First-principles data

Within HISS, Hf substituting for Zr in ZrMoO4 (I41/amd) (1 in 4) is found to have a calculated maximum bandgap in the neighbourhood of the Fermi energy of 4.094 eV, a calculated energy separation between the highest filled and lowest empty states of 4.094 eV, a total spin magnetic moment of the cell of 8 μ_B and a max. atomic spin moment m_s of 1.471 μ_B.
ZnGa2GeO6 (P-3m1) was studied in r²SCANh, where its calculated maximum bandgap in the neighbourhood of the Fermi energy equals 0.956 eV and its calculated energy separation between the highest filled and lowest empty states equals 0.956 eV.
A neutral missing S atom (3-fold site) in trigonal Bi4As2S3 (P-3m1, no. 164) (36-atom cell) was studied in CAM-B3LYP (remark: doubtful: the k-mesh, or the interpolation on it, may be too coarse), where its calculated maximum bandgap in the neighbourhood of the Fermi energy equals 1.383 eV and its calculated energy separation between the highest filled and lowest empty states equals 1.383 eV.
Experimentally, Cu3N (Pm-3m) has an optical gap of 1.92 eV (anti-ReO3, UV-vis absorption). Within HSE06 hybrid DFT, cubic tricopper nitride (Pm-3m, no. 221) is found to have a calculated maximum bandgap in the neighbourhood of the Fermi energy of 0.873 eV and a calculated energy separation between the highest filled and lowest empty states of 0.873 eV.
Within PBE0, triclinic Cs3CuF6 (P-1, no. 2) (remark: doubtful) is found to have a calculated maximum bandgap in the neighbourhood of the Fermi energy of 4.503 eV.
Within HSE06 hybrid DFT, Bi substituting for Ge in SrCu2GeSe4 (Ama2) (1 in 4) is found to have a calculated maximum bandgap in the neighbourhood of the Fermi energy of 1.197 eV and a calculated energy separation between the highest filled and lowest empty states of 0.000 eV.
Within HSE06 hybrid DFT, a neutral missing Se atom (site 1 of 6) in rhombohedral Cd7Se6Te (R3m, no. 160) (42-atom cell) is found to have a calculated maximum bandgap in the neighbourhood of the Fermi energy of 0.779 eV and a calculated energy separation between the highest filled and lowest empty states of 0.779 eV.
A Se dopant on an O site (site 3 of 3) in monoclinic Na3InP2O8 (C2/m, no. 12) (1 in 24) was studied in HSE06 hybrid DFT, where its calculated maximum bandgap in the neighbourhood of the Fermi energy equals 4.505 eV and its calculated energy separation between the highest filled and lowest empty states equals 4.505 eV.
Pb5SSe2Te2 (Cm) was studied in mBJ (remark: doubtful: the k-mesh, or the interpolation on it, may be too coarse), where its calculated maximum bandgap in the neighbourhood of the Fermi energy equals 1.267 eV and its calculated energy separation between the highest filled and lowest empty states equals 1.267 eV.
Experimentally, undoped SnS2 (hexagonal, P-3m1) has a band gap of 2.3 eV. Within HSE06+D3(BJ), a vanadium dopant on a Sn site in 2H-stannic sulfide (1 in 9) (remark: doubtful) is found to have a calculated maximum bandgap in the neighbourhood of the Fermi energy of 1.530 eV and a total spin magnetic moment of the cell of 1.004 μ_B.
In3Ga2Al2As7 (P1) was studied in PBEsol+D3, where its calculated maximum bandgap in the neighbourhood of the Fermi energy equals 0.340 eV and its calculated energy separation between the highest filled and lowest empty states equals 0.340 eV.
cubic Fr2YInI6 (Fm-3m, no. 225) was studied in DD-r²SCANH, where its calculated maximum bandgap in the neighbourhood of the Fermi energy equals 4.196 eV and its calculated energy separation between the highest filled and lowest empty states equals 4.196 eV.
Within HISS, Sb substituting for Zn in Ba2ZnO2Cl2 (C2/m) (1 in 6) is found to have a calculated maximum bandgap in the neighbourhood of the Fermi energy of 2.373 eV, a calculated energy separation between the highest filled and lowest empty states of 2.111 eV, a total spin magnetic moment of the cell of 1 μ_B and a max. atomic spin moment m_s of 0.125 μ_B.
As measured, PtO2 (P-3m1) has a band gap of 1.3 eV (film, optical). β-platinic oxide was studied in r2SCAN meta-GGA, where its calculated maximum bandgap in the neighbourhood of the Fermi energy equals 0.833 eV and its calculated energy separation between the highest filled and lowest empty states equals 0.833 eV.
Experiment gives WO3 (P21/c) a band gap of 2.6 eV (bulk). cubic tungstia (Pm-3m, no. 221) was studied in DFT-LDA, where its calculated maximum bandgap in the neighbourhood of the Fermi energy equals 0.428 eV and its calculated energy separation between the highest filled and lowest empty states equals 0.428 eV.
A Ti dopant on a Gd site in zircon-type gadolinium orthovanadate (1 in 6) was studied in HSE06 hybrid DFT (remark: doubtful), where its calculated maximum bandgap in the neighbourhood of the Fermi energy equals 2.245 eV.
trigonal Mg2Al2Se5 (P-3m1, no. 164) was studied in r2SCAN meta-GGA, where its calculated maximum bandgap in the neighbourhood of the Fermi energy equals 1.893 eV and its calculated energy separation between the highest filled and lowest empty states equals 1.893 eV.
P substituting for S (site 2 of 4) in Bi5SbS4Te5 (P3m1) (25% P) was studied in MS1, where its calculated maximum bandgap in the neighbourhood of the Fermi energy equals 0.448 eV and its calculated energy separation between the highest filled and lowest empty states equals 0.000 eV.
A neutral Br-on-Cl antisite in a sheet of ZrBrCl (36-atom cell) was studied in HSE06 hybrid DFT, where its calculated maximum bandgap in the neighbourhood of the Fermi energy equals 1.101 eV and its calculated energy separation between the highest filled and lowest empty states equals 1.101 eV.
A Pb dopant on a Li site in triclinic LiHFeAsO5 (P-1, no. 2) (1 in 4) was studied in HSE06 hybrid DFT (remark: not the ground state), where its calculated maximum bandgap in the neighbourhood of the Fermi energy equals 1.956 eV, its calculated energy separation between the highest filled and lowest empty states equals 0.087 eV, its total spin magnetic moment of the cell equals 19 μ_B and its max. atomic spin moment m_s equals 4.228 μ_B.
triclinic Bi4V2O11 (P-1, no. 2) was studied in BEEF-vdW, where its calculated maximum bandgap in the neighbourhood of the Fermi energy equals 2.438 eV and its calculated energy separation between the highest filled and lowest empty states equals 2.438 eV.
Within r2SCAN meta-GGA, a neutral missing Rh atom in half-Heusler HfRhAs (F-43m, no. 216) (24-atom cell) is found to have a calculated maximum bandgap in the neighbourhood of the Fermi energy of 0.721 eV and a calculated energy separation between the highest filled and lowest empty states of 0.000 eV.
Within HSE06 hybrid DFT, a Cd dopant on an Ag site (site 2 of 2) in tetragonal MgAg2SnTe4 (I-4, no. 82) (1 in 8) (remark: doubtful) is found to have a calculated maximum bandgap in the neighbourhood of the Fermi energy of 0.866 eV.
NaLiPo (P4/nmm) was studied in optB88-vdW, where its calculated maximum bandgap in the neighbourhood of the Fermi energy equals 1.404 eV and its calculated energy separation between the highest filled and lowest empty states equals 1.404 eV.